Compound  Space group  System  Method  Remark  Result  expt.
CaEu₂Ag₂  #65  -  DFT-r2SCAN  -  formation enthalpy -0.23 eV/atom  -
(211) Mg₁₂Zn₃GeSe₁₆ surface  #217  -  DFT-r2SCAN  may be polar  specific surface energy 0.63 J/m²  -
(021) Hf₂Re surface  #63  -  DFT-r2SCAN  -  vacuum work function 3.48 eV  -
SrTa₆O₁₆  #38  -  DFT-HSE06  -  calculated energy band gap 3.88 eV  -
AuInS₂  #166  -  DFT-HSE06  -  calculated energy band gap 1.82 eV  -
TmIr  Pm-3m  no spin  DFT-r2SCAN  -  volume 18.9 Å³ per atom  TmIr (Pm-3m): volume = 18.85 Å³/atom (diffraction)
Pt₂Br₃F₅  #13  -  rev-vdW-DF2  -  volume 18.8 Å³ per atom  -
(010) CdBe₂Se₃ surface  #43  -  HSE06, as a correction to r2SCAN+rVV10  -  ionisation energy calculated with HSE06 6.24 eV; EA (HSE06, most stable surface) 2.86 eV  -
(101̄0) stillwellite-type barium borophosphate surface  -  -  band alignment in G0W0 (on r2SCAN's bands)  -  ionisation potential of the most stable crystal face from one-shot GW 9.13 eV; EA (G0W0, most stable surface) 0.12 eV  -
KMgP  #129  -  the study of doping limits (r2SCAN, against HSE06's band edges)  -  p-type Fermi level limit above E_v -0.26 eV; n-type Fermi-level limit below E_C 0.04 eV  -
SrZnPF  #129  -  r2SCAN+rVV10  -  volume 17.9 Å³ per atom  volume = 18.31 Å³/atom (diffraction)
Ga₄GeBiAs₂  #25  -  DFT-r2SCAN  -  shear elastic modulus 25 GPa; Young modulus 65 GPa  -
V5Ru  Cmmm  -  DFT-r2SCAN  -  average energy of a set of vacancies 2.98 eV  -
Sc2Hf5O13  P1  -  DFT-HSE06  -  formation enthalpy -3.63 eV/atom  -
Ti6Ru7Be  R-3  (3-1-21) surface  DFT-r2SCAN  -  specific surface energy 2.92 J/m²  -
(010) Ta₂NiRu surface  #63  -  DFT-r2SCAN  -  vacuum work function 4.38 eV  -
C₆H₈O₂N₂S  #2  -  r2SCAN+rVV10  -  ρ_calc 1.59 g/cm^3; E_hull (compound itself excluded from the hull) 165 meV/atom; cohesive energy (E_coh) 4.69 eV/atom  -
SnV₂Br₆  #163  -  r2SCAN+rVV10  -  mean surface energy of the equilibrium morphology 0.28 J/m²; area fraction of the dominant facet family in the Wulff shape 56 %; Wulff shape flatness 1; elongation of the crystal's equilibrium form 2.09; Wulff crystal sphericity 0.88; 5 nm particle formation energy -1.007 eV/atom  -
MnHf₂₉N₄₀  #12  -  DFT-r2SCAN  -  volume 13.0 Å³ per atom  -
Ta₃C₂  #194  -  DFT-r2SCAN  -  net magnetic moment μ 0.00 μB per atom  -
CaGe  Cmcm  (100) surface  DFT-r2SCAN  -  vacuum work function 3.63 eV  -
CuSnI₃  #148  -  HSE06+D3  -  volume 34.2 Å³ per atom  -
Li6Ca2Rh6As7  P-6  face: (0 0 1)  r2SCAN+rVV10, with faces that a learned potential relaxed and DFT didn't  -  5 nm particle formation energy from slabs optimized with a machine learning potential rather than DFT -0.606 eV/atom  -
chalcopyrite BeSnAs₂  -  -  DD-RSH-CAM with spin-orbit coupling  -  calculated bandgap difference (lowest direct − fundamental, DD-RSH-CAM) 0.17 eV  -
BeAl₁₀Si₅C₄N₁₂  #156  -  DFT-HSE06  -  net magnetic moment μ 0.00 μB per atom  -
K₂CuBi  #63  -  DFT-r2SCAN  -  shear elastic modulus 8 GPa; Young modulus 21 GPa  -
KNbSe2  P63/mmc  -  r2SCAN+rVV10  -  ρ_calc 5.33 g/cm^3; E_hull (compound itself excluded from the hull) 7 meV/atom; cohesive energy (E_coh) 4.47 eV/atom  -
Bi₁₅SbO₈F₃₂  #1  -  r2SCAN+rVV10  -  calculated energy band gap 4.57 eV  -
Pd₄ZnAlI  #123  -  DFT-r2SCAN  -  volume 18.1 Å³ per atom  -
Sc₂NbAlC₂  #194  temperature: 1600  PET-MAD corrected by r2SCAN, by classical dynamics  -  mean CLTE, 300 K to 1600 K (MD, DFT-corrected potential) 10.9 ×10⁻⁶ K⁻¹  -
Y₂HfO₅  #63  -  r2SCAN+U ΔSCF, scaled to measurement  -  predicted lowest Ce³⁺ 4f → 5d excitation energy 3.12 eV  -
Ni₄Ta₇VO₂₄  #1  -  r2SCAN+U  -  bandgap calculated with spin–orbit coupling (SOC) 2.13 eV  -